Calculated properties

Formula	Space group	System	Functional	Remark	Result	experiment
Y2Hf2GeSi	P4mm	-	r2SCAN	-	300 K lattice-scattering resistivity in the basal plane 44.45 μΩ-cm; phonon contribution to the c-axis resistivity at 300 K 139.9 μΩ-cm; electron-phonon mass enhancement parameter λ 0.373; electronic mean free path ℓ at 300 K 4.232 nm	-
Tl2SbBi	I-42d, no. 122	-	PET-OMAD-S (machine-learned potential)	-	V/N 38.2 Å3/atom	-
YScF6	Fm-3m, no. 225	-	SevenNet-0 (machine-learned potential)	without LO-TO splitting	highest-frequency Γ mode without LO–TO splitting 609 1/cm	-
Zn2NF (zinc nitride fluoride)	I41/amd, no. 141	-	RPA@r2SCAN	-	enthalpy of formation -0.94 eV atom⁻¹	-
ScAl2N3	I-4m2	-2.25% uniaxial strain along [100], other dimensions held	PBEsol	-	computed energy band gap 2.26 eV	-
ZnCd4S2Se3	R3m, no. 160	+1% isotropic strain within the (0001) plane	Stillinger-Weber (force field)	-	lowest ω_opt(Γ) (< 0 if imaginary) 43.71 1/cm	-
TiS3 (titanium trisulfide)	Cmcm, no. 63	+1.5% biaxial strain in (010), no Poisson relaxation	PET-MAD-S 1.6+D3(BJ) (machine-learned potential)	without LO-TO splitting	highest-frequency Γ mode without LO–TO splitting 573 1/cm	unstrained TiS3 (monoclinic, P21/m): highest zone-centre phonon = 556 cm⁻¹ (300 K, Raman spectroscopy)
Mg3ZnO4	Cmmm, no. 65	at 2 gigapascals	r2SCAN	-	κl,avg (300 K) 22.57 W m⁻¹ K⁻¹; average lattice thermal conductivity of the isotopically pure crystal at 300 K 23.63 W m⁻¹ K⁻¹	-
Zn2GeSiBiSb3	P1, no. 1	-	LDA	-	V/N 27.7 Å3/atom	-
YInSe2	R3m, no. 160	-	HSE06	-	enthalpy of formation -1.46 eV atom⁻¹	-
Mo2SiP	Pmn21, no. 31	-	PBEsol	without LO-TO splitting	highest-frequency Γ mode without LO–TO splitting 413 1/cm	-
K2TiRuF6	Fm-3m, no. 225	-	SevenNet-0 (machine-learned potential)	-	lowest ω_opt(Γ) (< 0 if imaginary) -83.63 1/cm	-
LiSr2AgP2	P-6m2, no. 187	-	r2SCAN	-	enthalpy of formation -1.02 eV atom⁻¹	-
Ba2CrNbO6	Fm-3m, no. 225	-	PBEsol	not the ground state	K0 174 GPa	-
BiAsSe	C2/m	-	HSE06+D3(BJ)	-	V/N 25.9 Å3/atom	-
NaSbSe2	R-3m, no. 166	+0.75% isotropic strain within the (11-20) plane	PBEsol	-	lowest ω_opt(Γ) (< 0 if imaginary) 72.08 1/cm	-